DFT results

crystal, space group, case, theory, remark, result, expt.
In₃Ga₂P₂As₃, "Cm, no. 8", -, B1WC, -, computed direct band gap 1.013 eV, -
ZrSiS₄, "I4₁/a, no. 88", -, r2SCAN, -, computed direct band gap 1.352 eV, -
In₂PbF₄, "I4/mmm, no. 139", -, r²SCAN+rVV10, -, computed direct band gap 2.204 eV, -
C10H4O2Se4, P-1, on the lattice of C10H4O2S4, HSE06+D3, -, computed direct band gap 1.300 eV; hole effective mass mh* harmonically averaged over directions 1.986 m₀, -
Sc₃InGa₂Al₄As₁₀, "C2, no. 5", -, r2SCAN, -, computed direct band gap 1.282 eV, -
C₂H₈ClNOGe, "P-1, no. 2", -, r²SCAN+D3(BJ), -, computed direct band gap 4.526 eV, -
CH₇N₇O₄, "Pc, no. 7", +2.4% biaxial strain in the (001) plane, r²SCAN0, -, computed direct band gap 4.910 eV, -
delafossite InAgO₂, "R-3m, no. 166", +3.38% shear strain between [1-100] and [11-20], PBEsol, -, computed direct band gap 0.972 eV, "unstrained InAgO2 (3-layer polytype, R-3m): smallest direct gap 3.0 eV (powder, diffuse reflectance)"
Cs2CaZn2S4, C2/m, -1% uniaxial strain along [010], r2SCAN, -, computed direct band gap 3.081 eV, -
BI₃, "P6₃/m, no. 176", at 6 GPa, N12-SX, -, computed direct band gap 2.824 eV, -
Ge2Sn4Se5Te, P3m1, +3% shear strain between [1-100] and [11-20], HSE06, -, computed direct band gap 0.412 eV, -
PdP2F12, P-1, -, rev-vdW-DF2, -, computed direct band gap 0.803 eV, -
MgCuAlTe3, Cm, -, B1WC, -, computed direct band gap 1.860 eV, -
Al₅Ga₃As₈, "Pmm2, no. 25", -, TASK, -, computed direct band gap 2.103 eV, -
Se₂S, "C2, no. 5", -, HSE06+D3, doubtful: it relaxed to a cell whose proportions differ from the given one's by over 8%, computed direct band gap 2.869 eV; shear modulus (VRH average) 7.05 GPa; VRH Young's modulus 17.48 GPa; Poisson's ratio (Voigt–Reuss–Hill average) 0.240, -
Pb2ZnF6, I4/mmm, -, WC, -, computed direct band gap 3.983 eV, -
CsHgNO₃Cl₂, "P6₃/mmc, no. 194", -0.5% biaxial strain in the (10-10) plane, HSE12s, -, computed direct band gap 5.268 eV, unstrained CsHgNO3Cl2 (P63/mmc): band gap 3.1 eV
PdGeS₂Se, "C2/m, no. 12", +1.5% biaxial strain in the (010) plane, HLE17, -, computed direct band gap 1.732 eV, -
PdSe₅SF₂, "P1, no. 1", -, GW (G0W0@r²SCAN), -, computed direct band gap 2.075 eV, -
CaMg₂S₃, "C2/m, no. 12", -, HLE16, -, computed direct band gap 4.398 eV, -
BiSeI, "P2₁/m, no. 11", -, PBE0, -, computed direct band gap 2.796 eV; median energy of optical transitions 4.977 eV, "BiSeI (Pnma): smallest direct gap 1.39 eV (film, room-temperature photoluminescence peak)"
C₁₃H₁₁Br₂N₂Sb, "Cm, no. 8", "+1.6% biaxial strain in the (001) plane, other dimensions held", GW (G0W0@r²SCAN), -, computed direct band gap 4.361 eV, -
MgTa2O6, P42/mnm, "+3% uniaxial strain along [110], other dimensions held", HSE06, -, computed direct band gap 4.365 eV; hole effective mass mh* harmonically averaged over directions 2.098 m₀; E_strain 12.19 meV/atom; uniaxial stress (tension positive) 11.02 GPa, "MgTa2O6 (P42/mnm): optical gap 4.28 eV (at an unstated temperature, from the absorption edge in transmission, on a single crystal)"
SnSeO₅, "C2/c, no. 15", at 1.5 GPa, PBEsol+D3(BJ), -, computed direct band gap 2.038 eV, -
C8O4Se2, Pnnm, at 1 GPa, HSE06+D3, -, computed direct band gap 2.082 eV, -
SrCaF4, P4/mmm, -, DD-RSH-CAM, -, computed direct band gap 13.11 eV, -
Cd₆S₂SeTe₃, "P3m1, no. 156", -0.8% biaxial strain in the (10-10) plane, HSE06, -, computed direct band gap 0.877 eV; E_strain 1.099 meV/atom; mean in-plane stress σ∥ (positive = tensile) -0.568 GPa, -
Pb₄GaTaO₈, "Cmmm, no. 65", -, HSE06, -, computed direct band gap 2.695 eV; median energy of optical transitions 6.618 eV, -
Cs₂InBiBr₆, "Fm-3m, no. 225", -1% biaxial strain in the (001) plane, GW (G0W0@r²SCAN), -, computed direct band gap 1.610 eV, -
Pd₂SeS₃, "P2₁, no. 4", -2.4% biaxial strain in the (001) plane, rVV10, doubtful: the gap is so narrow that the bands may be crossed or inverted, computed direct band gap 0.853 eV, -
C₈H₂₀Cl₄Se₂Sn, "P2₁/c, no. 14", -, DD-RSH-CAM, -, computed direct band gap 5.476 eV, -
C₆Al₂Cl₁₀N₂S₄, "P-1, no. 2", at 1.5 GPa, rMGGAC, -, computed direct band gap 1.064 eV, -